DFT results

At the PBE level, MgZnO₂ (R3m, No. 160) (external pressure of 3 GPa) shows a V/N of 12.0 Å³ per atom.

According to LDA, InScN₂ (P3m1, No. 156) (P3m1 configuration, 50% heteroatomic pairs) has a V/N of 14.3 Å³ per atom.

According to r2SCAN, ScInAlN₃ (P3m1, No. 156) (P3m1 configuration, 25% heteroatomic pairs) has a V/N of 10.8 Å³ per atom.

At the PBE+D3(BJ) level, AuAlTeSe (Pmm2, No. 25) shows a V/N of 23.7 Å³ per atom.

According to LDA, Ga₃PAs₂ (P3m1, No. 156) has a V/N of 21.5 Å³ per atom.

At the PBEsol level, HfSi₅N₈ (Pm, No. 6) (+1.2% isotropic strain within the (001) plane) shows a V/N of 11.6 Å³ per atom.

At the PBEsol level, SnSi₄C₅ (R3m, No. 160) (+3% isotropic strain within the (0001) plane) shows a V/N of 12.0 Å³ per atom.

At the rSCAN level, rock-salt TiC (Fm-3m) shows a V/N of 10.1 Å³ per atom. In experiments on TiC (Fm-3m), the volume is 10.13 Å³/atom (diffraction).

At the PBEsol level, Ba₂Mn₂As₂O (P6₃/mmc, No. 194) (remark: not the ground state) shows a V/N of 23.0 Å³ per atom.

According to CHGNet 0.3.0 (machine-learned potential), rhombohedral Al₄C₃ has a V/N of 11.7 Å³ per atom. Experimentally, it has a volume of 11.42 Å³/atom (diffraction).

According to MACE-MPA-0 (machine-learned potential), O3-NaCoO2 (R-3m) has a V/N of 10.0 Å³ per atom.

According to PBEsol, NaLaZr2O6 (Imm2) (+1% uniaxial strain along [010]) has a V/N of 13.4 Å³ per atom.